Simulation summary

Sb2 Sr1 Zn1 in I4/mmm, no. 139
functional: PBEsol
cell volume per atom: 27 Å3/atom
experiment: Sb2 Sr1 Zn1 (Pnma): volume = 28.08 Å³/atom (diffraction)

NiAu in P4/nmm
functional: LDA
cell volume per atom: 13 Å3/atom

PdPt3Te5Se3 in R3
functional: MACE-MPA-0 (machine-learned potential)
cell volume per atom: 23 Å3/atom

Mg6SeS5 in Pm
functional: PET-OMAD-S+D3(BJ) (machine-learned potential)
cell volume per atom: 22 Å3/atom

hexagonal VSi2
functional: r2SCAN+D3(BJ)
cell volume per atom: 12 Å3/atom
experiment: volume = 12.82 Å³/atom (diffraction)

B2 F2 O3 Sn1 in P31m, no. 157
functional: rVV10
cell volume per atom: 11 Å3/atom

Al2 As3 Ga1 in Pmn21, no. 31
functional: r2SCAN
cell volume per atom: 23 Å3/atom

Ag1 Sc1 Y2 in P4/mmm, no. 123
functional: r2SCAN+rVV10
cell volume per atom: 26 Å3/atom

Al3 As2 Ga1 N1 P1 in Cm, no. 8
functional: PBEsol
cell volume per atom: 18 Å3/atom

I2 S2 Zr1 in P-1, no. 2
functional: r2SCAN+D3(BJ)
cell volume per atom: 31 Å3/atom

B1 C2 V6 in R-3, no. 148
functional: r2SCAN-L
cell volume per atom: 11 Å3/atom

Ag2 F5 in C2/c, no. 15
functional: PBEsol
cell volume per atom: 15 Å3/atom
experiment: Ag2 F5 (P-1): volume = 13.96 Å³/atom (diffraction)

Cu1 Ta1 V1 in Cmmm, no. 65
functional: BEEF-vdW
cell volume per atom: 15 Å3/atom

C4 Hf2 Mo1 Nb1 in R3m, no. 160
functional: PBEsol
cell volume per atom: 11 Å3/atom

Co4 Zn1 in I4/m, no. 87
functional: MACE-MPA-0 (machine-learned potential)
cell volume per atom: 12 Å3/atom

Cl2 O1 Pt2 in I41/amd, no. 141
functional: MACE-MPA-0 (machine-learned potential)
cell volume per atom: 22 Å3/atom

Ag2 Au1 N1 Te4 in P-421m, no. 113
functional: PBEsol
cell volume per atom: 26 Å3/atom

Al4 Sc1 Y3 in P4/mmm, no. 123
functional: r2SCAN+D3(BJ)-ATM
cell volume per atom: 22 Å3/atom

Ag1 F4 Mg1 in P21/c, no. 14
functional: SevenNet-0 (machine-learned potential)
cell volume per atom: 13 Å3/atom

La6 P1 S5 in C2/m, no. 12
functional: PET-MAD-S 1.6 (machine-learned potential)
cell volume per atom: 26 Å3/atom

Co1 Ge1 Mo1 in Pnma, no. 62
functional: PBEsol
cell volume per atom: 13 Å3/atom

Co1 Ge3 Ni2 Pd1 Zr2 in Amm2, no. 38
functional: HSE12s
cell volume per atom: 15 Å3/atom

Fe4Al3Si in P4/mmm
functional: PBEsol
cell volume per atom: 11 Å3/atom

Ag1 Ti1 Zr1 in P4/nmm, no. 129
functional: PET-OMat-S (machine-learned potential)
cell volume per atom: 19 Å3/atom

Ni3 P4 Pd1 Zr3 in Pm, no. 6
functional: r2SCAN
cell volume per atom: 15 Å3/atom

Ga2 In1 P1 Sb2 in Cm, no. 8
functional: PET-OMAD-S (machine-learned potential)
cell volume per atom: 27 Å3/atom

Cs4 Ge3 Pb1 Sb4 in Cm, no. 8
functional: r2SCAN
cell volume per atom: 38 Å3/atom

wurtzite-stannite Li2CdGeS4
functional: r2SCAN
cell volume per atom: 21 Å3/atom
experiment: volume = 21.10 Å³/atom (296 K, diffraction)

ordered MgSn0.5Si0.5P2 in I-4, no. 82
functional: MACE-MPA-0 (machine-learned potential)
cell volume per atom: 23 Å3/atom

FePd6Au5 in Cmmm
functional: EAM (force field)
cell volume per atom: 15 Å3/atom

ordered Mg0.4Hg0.2Zn0.4Te in Imm2, no. 44
functional: HSE06
cell volume per atom: 32 Å3/atom

Gd1 In1 Ni4 in F-43m, no. 216
functional: SevenNet-0 (machine-learned potential)
cell volume per atom: 15 Å3/atom